Within DFT (r2SCAN), double perovskite bismuth nickel manganese oxide (P2<sub>1</sub>/c) is found to have a net magnetic moment of 0.50 μB per atom. Experimentally, Bi2NiMnO6 (monoclinic rock-salt ordered double perovskite, C2) has a saturation moment per atom of 0.41 μB (ceramic, 5 K, SQUID magnetometry).
CHNCl4 (P-1) was studied in r²SCAN+D4, where its volume equals 20.2 Å³ per atom.
cubic elpasolite Cs<sub>2</sub>KYF<sub>6</sub> was studied in hybrid DFT (HSE06), where its formation energy equals -3.46 eV per atom.
Na4CrH5 (P4/nmm) was studied in DFT (r2SCAN), where its formation energy equals -0.10 eV per atom.
Within r²SCAN+U, monoclinic NaNiOsO<sub>4</sub> (P2/c) is found to have a volume of 12.3 Å³ per atom.
Within r²SCAN+U, hexagonal Tl<sub>3</sub>MnCl<sub>5</sub> (P6<sub>3</sub>/mcm) is found to have a net magnetic moment of 0.00 μB per atom.
Within DD-r²SCANH with spin-orbit coupling, monoclinic MgNbO<sub>3</sub>F (Pc) is found to have a calculated band gap of 6.61 eV.
Within r²SCAN0, fluorite calcium difluoride is found to have a calculated least direct gap of 10.94 eV and a density of 3.26 g/cm³. In the lab, CaF2 (Fm-3m) shows a smallest direct gap of 12.1 eV (far-UV reflectance) and a density of 3.181 g/cm³ (fcc).
CeSn4As5 (R-3m) was studied in DFT (r2SCAN), where its formation energy equals -0.36 eV per atom.
Within r²SCAN+rVV10, monoclinic Si<sub>2</sub>B<sub>3</sub>O<sub>4</sub>S<sub>3</sub> (C2/m) is found to have a volume of 13.9 Å³ per atom.
pyrophanite (manganese metatitanate) (R-3) was studied in DFT (r2SCAN), where its magnetisation μ0M in r2SCAN equals 0.00 T.
Within r²SCAN+rVV10, Cu2Mg7O10 (C2/m) (remark: the magnetic order is undecided) is found to have a largest atomic moment of 1.01 μB, a magnetisation of 0.26 T and a lead of parallel spins over the best other order of 0.0 meV per magnetic atom.
Within r²SCAN+U, rhombohedral BiFe(BO<sub>3</sub>)<sub>2</sub> (R-3) is found to have a largest atomic moment of 4.07 μB, a magnetisation of 0.00 T and a lead of parallel spins over the best other order of -9 meV per magnetic atom.
Within DFT (PBE), Pr2Zn6Ge3 (P-62m) is found to have a volume of 19.2 Å³ per atom. When it is measured, the volume is 18.90 Å³/atom (diffraction).
Within DFT (r2SCAN), tetragonal plumbous fluoride (P4/nmm) is found to have a formation energy of -2.53 eV per atom. In experiments on PbF2 (phase not stated), the formation enthalpy is -158.5 kcal/mol (single crystal, 298 K).
Within DFT (HSE06), O3-sodium chromium oxide (R-3m) (start: HSE06) is found to have a band gap of the HSE06 run from which G0W0 starts of 4.91 eV.
Within DFT (r2SCAN), monoclinic Na<sub>2</sub>PbSnO<sub>4</sub> (P2/c) is found to have a volume of 14.1 Å³ per atom.
Cs2CuInBr6 (Fm-3m) was studied in r²SCAN+rVV10, where its density equals 5.00 g/cm³, its energy above competing phases equals 24 meV/atom and its cohesive energy equals 3.06 eV/atom.
Pb(OH)I (Pnma) was studied in DFT (PBE), where its formation energy equals -0.94 eV per atom.
YPdSb2 (P4/nmm) (no spin) was studied in DFT (r2SCAN), where its density equals 7.74 g/cm³, its cohesive energy equals 4.20 eV/atom and its states at Fermi level equals 0.54 per eV per atom.
cubic Ba<sub>2</sub>OsH<sub>6</sub> (Fm-3m) was studied in G0W0@r²SCAN, before the exciton, where its calculated band gap by G0W0, before the exciton equals 3.49 eV.
K2AgCrCl6 (P-3m1) was studied in r²SCAN+U, where its formation energy equals -1.59 eV per atom.
Within DFT (PBEsol), tetragonal BaCu<sub>2</sub>As<sub>2</sub> (I4/mmm) is found to have a volume of 19.8 Å³ per atom.
orthorhombic NaCaCo<sub>2</sub>F<sub>7</sub> (Imma) was studied in r²SCAN+U, where its largest atomic moment equals 2.64 μB, its magnetisation equals 0.00 T and its lead of parallel spins over the best other order equals -14 meV per magnetic atom.
trigonal LiFe<sub>2</sub>F<sub>6</sub> (P312) was studied in r²SCAN+U, where its density equals 3.74 g/cm³ and its energy above competing phases equals 63 meV/atom.
Within r²SCAN+rVV10, orthorhombic RaBaPb (Pnma) is found to have a density of 6.85 g/cm³ and a cohesive energy of 2.99 eV/atom.
RbCoMnS3 (C2221) was studied in DFT (r2SCAN), where its largest atomic moment equals 3.37 μB and its magnetisation equals 0.00 T.
Within hybrid DFT (HSE06), orthorhombic KAuSe (Cmcm) is found to have a calculated least direct gap of 3.15 eV.
Within DD-r²SCANH with spin-orbit coupling, RbAl(SeO4)2 (C2/m) is found to have a calculated band gap of 8.38 eV.
ThRu3B2 (P6/mmm) was studied in DFT (r2SCAN), where its bulk modulus equals 243 GPa.
Within hybrid DFT (HSE06), 1T-TiSeS is found to have a band gap by HSE06 of 0.18 eV.
Within DFT (r2SCAN), KHg2-type SrAl<sub>2</sub> is found to have a shear modulus of 37 GPa and a Young's modulus of 88 GPa.